When orthorhombic Ta7Al (space group #65) is calculated with N12, the volume is 17.3 Å³ per atom. When Ga7P3Bi3Sb (space group R3m) is calculated with r2SCAN meta-GGA, the volume is 26.2 Å³ per atom. We ran HSE06 hybrid DFT on orthorhombic RuPtCuAl3 (space group #38) and found that its volume is 13.9 Å³ per atom. When 3C-gallium(III) phosphide is calculated with BEEF-vdW, the volume is 21.0 Å³ per atom. Measurements on it find a volume of 20.24 Å³/atom (diffraction). When Cu2SiS3 (space group Imm2) is calculated with HSEsol, the volume is 17.2 Å³ per atom. We ran DFT (PBEsol) on NbCoSi (space group P-62m) and found that its volume is 13.1 Å³ per atom. We ran r2SCAN meta-GGA on NaLiH4O2BrI (space group Pm) (at 4 GPa) and found that its volume is 13.7 Å³ per atom. We ran r2SCAN meta-GGA on cubic ScLaNi4 (space group #216) and found that its volume is 14.9 Å³ per atom. We ran DFT (PBEsol) on monoclinic CdZn3S3Te (space group #8) and found that its volume is 22.5 Å³ per atom. When Zr5Mo (space group C2/m) (+2.4% biaxial strain in the (001) plane) is calculated with HSE06 hybrid DFT, the volume is 22.5 Å³ per atom. When AlB2-type VB2 (space group P6/mmm) is calculated with DFT (PBEsol), the volume is 7.7 Å³ per atom. Measurements on it find a volume of 7.82 Å³/atom (diffraction). We ran DFT (PBEsol) on tetragonal Ca4PbTe5 (space group #139) (at 2 GPa) and found that its volume is 30.4 Å³ per atom. When cubic V2WRu (space group #225) (at 3 GPa) is calculated with HSE06 hybrid DFT, the volume is 13.5 Å³ per atom. When orthorhombic Mg4Mn4Sn2SiGe (space group #44) is calculated with r2SCAN meta-GGA, the volume is 19.2 Å³ per atom. When trigonal Hf3TaBi2P2 (space group #156) is calculated with r2SCAN meta-GGA, the volume is 20.8 Å³ per atom. We ran r2SCAN meta-GGA on trigonal ZrPd2O6 (space group #162) (ε_[1-100] = -1%, uniaxial) and found that its volume is 11.3 Å³ per atom. When monoclinic Pb2CdSnSe4 (space group #10) is calculated with PET-OMAD-S (machine-learned potential), the volume is 26.2 Å³ per atom. When hexagonal Ba2AuCuP2 (space group #187) is calculated with r2SCAN+rVV10, the volume is 24.3 Å³ per atom. When tetragonal Cu2CaGeSe4 (space group #121) is calculated with PET-MAD-S 1.6 (machine-learned potential), the volume is 23.9 Å³ per atom. When vanadium aluminium carbide MAX phase (ε_[1-100] = +4.5%, uniaxial) is calculated with optB88-vdW, the volume is 12.3 Å³ per atom. When tetragonal magnesium germanium nitride (space group #122) (at 3 GPa) is calculated with r2SCAN meta-GGA, the volume is 11.5 Å³ per atom. We ran PET-OMAD-S (machine-learned potential) on monoclinic ScIn2AlN4 (space group #10) and found that its volume is 11.2 Å³ per atom. When rhombohedral KBiSe2 (space group #160) (at 3 GPa) is calculated with DFT-LDA, the volume is 26.9 Å³ per atom. Experimentally, KBiSe2 (R-3m) at ambient pressure has a volume of 30.22 Å³/atom (298 K, diffraction). We ran PET-OMAD-S (machine-learned potential) on cubic Ta3Mo (space group #225) and found that its volume is 16.9 Å³ per atom. When HfZrCo2Cd (space group C2) is calculated with HSE06 hybrid DFT, the volume is 16.5 Å³ per atom. We ran HSE06 hybrid DFT on tetragonal Zr6WPt (space group #139) and found that its volume is 20.7 Å³ per atom. We ran DFT (PBEsol) on monoclinic InGa3As3N (space group #6) (ε_[001] = +2.4%, uniaxial) and found that its volume is 20.8 Å³ per atom. When KCsS (space group P63/mmc) is calculated with WC, the volume is 33.8 Å³ per atom. We ran SevenNet-0 (machine-learned potential) on tetragonal SrAg2GaSn (space group #107) and found that its volume is 24.4 Å³ per atom. When BaCu2O2 (space group I41/amd) is calculated with rigid-ion Morse (force field) (remark: doubtful: it relaxed to a cell whose proportions differ from the given one's by over 8%), the volume is 16.0 Å³ per atom. In the lab, it shows a volume of 16.48 Å³/atom (diffraction). We ran PET-MAD-S 1.6 (machine-learned potential) on trigonal lithium hexafluorotitanate (space group #162) and found that its volume is 10.0 Å³ per atom. Experimentally, Li2TiF6 (P42/mnm) has a volume of 10.64 Å³/atom (diffraction). When hexagonal NaAgLiSb (space group #186) (ε_biax = -1% in the (0001) plane) is calculated with PBEsol0, the volume is 20.9 Å³ per atom.